Computed values

A N substitutional on O ($\mathrm{N_{O}}$) (site 1 of 4) in orthorhombic MgZn$_3$O$_4$ (Pmc2$_1$, orthorhombic) (12.5% N) was studied in DD-RSH-CAM (remark: doubtful), where its calculated largest energy gap near the Fermi level equals 0.587 eV and its calculated electronic gap between occupied and empty levels equals 0.000 eV. Experimentally, MgZn3O4 (alloy, P63mc) has a band gap of 3.83 eV (film, optical absorption). A Pb substitutional on Sn ($\mathrm{Pb_{Sn}}$) in trigonal SnHgS$_2$ (P$\bar{3}$m1, trigonal) (1 in 9) was studied in r²SCAN+SOC, where its calculated largest energy gap near the Fermi level equals 0.499 eV and its calculated electronic gap between occupied and empty levels equals 0.029 eV. rhombohedral Mg$_6$PSe$_5$ (R3m, rhombohedral) (far pair) was studied in DFT-PBEsol, where its calculated largest energy gap near the Fermi level equals 2.064 eV and its calculated electronic gap between occupied and empty levels equals 0.000 eV. Within DD-r²SCANH, Te substituting for Cl (6-fold site) in Cs2InCl5 (P4/mmm) (1 in 20) (remark: doubtful) is found to have a calculated largest energy gap near the Fermi level of 3.683 eV. Within DFT-HSE06, Sn substituting for Bi in IrBiS (Pca21) (1 in 8) is found to have a calculated largest energy gap near the Fermi level of 1.017 eV and a calculated electronic gap between occupied and empty levels of 0.000 eV. Within DFT (LDA), the neutral S vacancy ($\mathrm{V_{S}}$) in monoclinic NaZnSO$_4$F (C2/c, monoclinic) (32-atom cell) is found to have a calculated largest energy gap near the Fermi level of 1.660 eV and a calculated electronic gap between occupied and empty levels of 1.660 eV. A P substitutional on N ($\mathrm{P_{N}}$) (5-fold site) in orthorhombic K$_2$BC$_3$N$_3$ (Fdd2, orthorhombic) (1 in 12) was studied in DFT-HSE06, where its calculated largest energy gap near the Fermi level equals 2.471 eV and its calculated electronic gap between occupied and empty levels equals 2.073 eV. Within GW (G0W0 from r²SCAN), Rb2NaLiTe2 (P-4m2) is found to have a calculated largest energy gap near the Fermi level of 3.727 eV and a calculated electronic gap between occupied and empty levels of 3.727 eV. Within DD-PBE0, neutral S on the Te site ($\mathrm{S_{Te}}$) (next to 6 Bi) in rhombohedral Ge$_2$Bi$_2$S$_2$Te$_3$ (R3m, rhombohedral) (36-atom cell) is found to have a calculated largest energy gap near the Fermi level of 0.419 eV and a calculated electronic gap between occupied and empty levels of 0.419 eV. rhombohedral Cd$_2$Al$_7$GeAs$_8$S$_2$ (R3m, rhombohedral) (middle pair) was studied in DFT-r2SCAN (remark: doubtful: a label or description may not fit the structure that was computed), where its calculated largest energy gap near the Fermi level equals 0.987 eV. Within DFT-HSE06, a neutral native Se interstitial ($\mathrm{Se_{i}}$) in monoclinic AgInSe$_2$O$_8$ (C2/m, monoclinic) (36-atom cell) is found to have a calculated largest energy gap near the Fermi level of 2.700 eV and a calculated electronic gap between occupied and empty levels of 2.700 eV. An As substitutional on C ($\mathrm{As_{C}}$) in monoclinic BaCF (C2/m, monoclinic) (1 in 8) was studied in DFT-HSE06, where its calculated largest energy gap near the Fermi level equals 2.166 eV, its calculated electronic gap between occupied and empty levels equals 0.717 eV, its net spin magnetic moment per cell equals 1 μ_B and its largest local magnetic moment (spin contribution) equals 0.280 μ_B. A Bi substitutional on Se ($\mathrm{Bi_{Se}}$) (site 3 of 4) in delta-gallium(II) selenide (1 in 24) was studied in r²SCAN+D3(BJ)-ATM (remark: doubtful), where its calculated largest energy gap near the Fermi level equals 0.872 eV. In the lab, GaSe (P63mc) shows a band gap of 3.5 eV (film, 1 layer, 77 K, scanning tunnelling spectroscopy). Within DFT-HSE06, orthorhombic Mg$_2$Cd$_4$SeTe$_5$ (Pmm2, orthorhombic) is found to have a calculated largest energy gap near the Fermi level of 1.920 eV and a calculated electronic gap between occupied and empty levels of 1.920 eV. Within optPBE-vdW, a Sb substitutional on Si ($\mathrm{Sb_{Si}}$) in monoclinic Ag$_3$SiF$_7$ (Cm, monoclinic) (1 in 4) is found to have a calculated largest energy gap near the Fermi level of 0.695 eV and a calculated electronic gap between occupied and empty levels of 0.000 eV. A neutral F interstitial in Y2SiMoO8 (C2) (24-atom cell) was studied in DFT-HSE06 (remark: doubtful: a hybrid seldom loses a moment, so this one has probably kept a false state from its start), where its calculated largest energy gap near the Fermi level equals 3.374 eV, its calculated electronic gap between occupied and empty levels equals 0.000 eV, its net spin magnetic moment per cell equals 0.000 μ_B and its largest local magnetic moment (spin contribution) equals 0.005 μ_B.